Simulation summary

Q: What does PBE+D3(BJ) give for a (100)-oriented surface of orthorhombic Ga2AlSbAs2 (Imm2) (8.3 Å film)?
A: The E_vac − E_CBM is 4.02 eV.

Experiment gives SiO2 (amorphous) an electron affinity of 0.9 eV (300 K, approximate).
Task: estimate the LDA result for a (110)-oriented surface of tetragonal SiO2 (silicon dioxide) (I-4) (18.5 Å film).
Answer: E_vac − E_CBM 4.24 eV

Task: estimate the LDA result for a two-dimensional (2D) nanosheet of rhombohedral GaAlO3 (R3m) (1 layer) (remark: doubtful).
Answer: E_vac − E_CBM 4.96 eV

Experiment gives InSe (layered, R3m) an electron affinity of 4.45 eV (few layers).
Q: What does rev-vdW-DF2 give for a sheet of γ-InSe (R3m) (3 layers)?
A: The E_vac − E_CBM is 4.99 eV.

Q: What does GGA-PBE give for a (001)-oriented surface of orthorhombic Y2HfO5 (Cmcm) (5.4 Å film)?
A: The E_vac − E_CBM is 1.52 eV.

Task: estimate the GGA-PBEsol result for the (110) surface of CaHF (F-43m) (11.5 Å film).
Answer: E_vac − E_CBM 0.89 eV

Task: estimate the GGA-PBEsol result for a (11-20)-oriented surface of trigonal BaAlSiH (P3m1) (8.6 Å film).
Answer: E_vac − E_CBM 3.25 eV

Task: estimate the LDA result for a sheet of BiSbSe3 (R3m) (3 layers) (remark: doubtful).
Answer: E_vac − E_CBM 5.36 eV

Task: estimate the GGA-PBE result for the (001) surface of TiGe2O6 (C2) (5.9 Å film).
Answer: E_vac − E_CBM 5.00 eV

In the lab, CaO (Fm-3m) shows an electron affinity of 0.8 eV (approximate).
Task: estimate the HSE06@PBE result for a (001)-oriented surface of lime (CaO) (4.8 Å film).
Answer: E_vac − E_CBM 1.17 eV

Q: What does r²SCAN give for a (10-10)-oriented surface of 4H-germanium (13.9 Å film, hydrogen-capped)?
A: The E_vac − E_CBM is 3.55 eV.

Task: estimate the rev-vdW-DF2 result for a sheet of WSeTe (P-3m1) (2 layers).
Answer: E_vac − E_CBM 3.53 eV

Task: estimate the GGA-PBEsol result for a (010)-oriented surface of monoclinic ordered Sc0.75Al0.25N (C2/m) (7.7 Å film).
Answer: E_vac − E_CBM 2.94 eV

Task: estimate the r²SCAN result for a (010)-oriented surface of monoclinic Ge2Sb2Te5 (GST-225) (Cm) (6.0 Å film).
Answer: E_vac − E_CBM 3.82 eV

Q: What does PBE+D3(BJ) give for a two-dimensional (2D) nanosheet of tetragonal LiO4I (I41/a) (4 layers)?
A: The E_vac − E_CBM is 6.68 eV.

Task: estimate the LDA result for a (100)-oriented surface of argutite (germania) (6.7 Å film).
Answer: E_vac − E_CBM 6.49 eV

Task: estimate the LDA result for the (010) surface of Zn4S2SeTe (Cm) (6.1 Å film).
Answer: E_vac − E_CBM 3.82 eV

Q: What does PBE+D3 give for a (110)-oriented surface of cubic CsO4Cl (11.4 Å film) (remark: doubtful: the cells may differ in a second way, such as a distortion that only some of them made, so their differences needn't come from the stated change)?
A: The E_vac − E_CBM is 1.70 eV.

Q: What does WC give for the (110) surface of 3C-SiC (F-43m) (7.7 Å film, hydrogen-capped)?
A: The E_vac − E_CBM is 3.13 eV.

Task: estimate the LAK result for a (010)-oriented surface of monoclinic RbAgHfTe3 (P21/m) (12.5 Å film).
Answer: E_vac − E_CBM 3.55 eV

Q: What does HSE06 give for the Vac_Mo^× defect in a sheet of MoTe2 (molybdenum ditelluride) (36-atom cell) (remark: doubtful)?
A: The E_vac − E_CBM is 4.43 eV.

Q: What does PBE+D3(BJ) give for a sheet of Hf4ZrSe10 (C2/m) (2 layers)?
A: The E_vac − E_CBM is 5.09 eV.

Task: estimate the r²SCAN result for a two-dimensional (2D) nanosheet of Zr4N4Cl3Br (remark: doubtful).
Answer: E_vac − E_CBM 4.57 eV

Task: estimate the GGA-PBEsol result for a (10-10)-oriented surface of trigonal SnPb2SeTe2 (P-3m1) (15.4 Å film).
Answer: E_vac − E_CBM 3.96 eV